DFT results

CrAg₇ in Fm3̄m, neutral missing Ag atom (v_{Ag}) (next to 10 Ag and 2 Cr), 32 atoms/cell / HSEsol / density of states within about 0.4 eV of the Fermi level: 0.251 states/eV per atom / spin polarisation near the Fermi level: -6.66 % / net spin moment of the cell: 18.89 μB / largest spin moment on one atom: 4.296 μB
γ-CuTi-type TiAg, Sn substitutional on Ti (Sn_{Ti}), 1 out of 16 / r2SCAN meta-GGA / lattice constant a: 2.901 Å / lattice constant c: 8.198 Å / mean distance from the doped site to its 12 nearest neighbours: 2.903 Å / change in volume per atom: 0.637 %
ScTi₂InC in P2/m, Ta substitutional on Sc (Ta_{Sc}), 1 out of 6 / DFT (PBEsol) / density of states within about 0.4 eV of the Fermi level: 0.677 states/eV per atom
ordered MgIn₀.₇₅Ga₀.₂₅ in P4/mmm, (110)-oriented surface, d_slab = 6.8 Å / r2SCAN meta-GGA / work function: 3.99 eV
Mn₃Pt in Pm3̄m, (111)-oriented surface, d_slab = 6.2 Å / r2SCAN meta-GGA / calculated band gap: 0.00 eV; vs lab value: bulk Mn3Pt (cubic L1_2, Pm-3m): band gap = 0 eV (metallic, no gap)
K₂ThSnSe₄ in P2/m, neutral missing Th atom (v_{Th}), relative to the pure elements, supercell of 32 atoms / r2SCAN+rVV10 (remark: doubtful: it includes the strain energy of another functional's geometry) / defect formation energy: 7.14 eV
trigonal tellurium, (0001)-oriented surface, d_slab = 7.9 Å / DFT (PBEsol) / work function: 4.97 eV; vs lab value: Te (P3121): work function = 4.7 eV (contact potential)
Be6NiZn in R-3m, (11-20) surface, 5.5 Å film / r2SCAN+rVV10 / surface energy: 1.97 J/m2
WMoS₃Se in Pmn2₁, two-dimensional structure, layer count 3 / r2SCAN+rVV10 / calculated band gap: 0.99 eV
NbMoSe₄, neutral missing Mo atom (v_{Mo}) in a sheet, relative to the pure elements, supercell of 36 atoms / DFT (PBEsol) / defect formation energy: 4.60 eV
VCoPt₂ in P4/mmm, Fe substitutional on Co (Fe_{Co}), 1 out of 8 / DFT (PBEsol) (remark: doubtful) / density of states within about 0.4 eV of the Fermi level: 0.990 states/eV per atom / spin polarisation near the Fermi level: -63.01 % / net spin moment of the cell: 0.349 μB / largest spin moment on one atom: 2.066 μB
Ca₂Ga₇Ge in P4̄m2, neutral missing Ga atom (v_{Ga}) (site 1 of 5), 30 atoms/cell / HSE06 hybrid DFT / density of states within about 0.4 eV of the Fermi level: 0.243 states/eV per atom
HfVS₂Se₂ in C2/m, two-dimensional structure, 1 ML / HISS / density of states within about 0.2 eV of the Fermi level: 0.214 states/eV per atom / spin polarisation near the Fermi level: 59.29 % / largest spin moment on one atom: 1.781 μB
Pd₂CuIn in P3m1, (112̄0)-oriented surface, d_slab = 4.4 Å / DFT (PBEsol) / surface energy: 1.23 J/m2
Sc₂PdAg in Fm3̄m, neutral antisite Sc on the Pd sublattice (Sc_{Pd}), relative to the pure elements, supercell of 32 atoms / PET-MAD-S 1.6 (machine-learned potential) / defect formation energy: 2.41 eV
EuIrSn₂ in Cmcm, (001)-oriented surface, d_slab = 15.0 Å / HISS / work function: 4.11 eV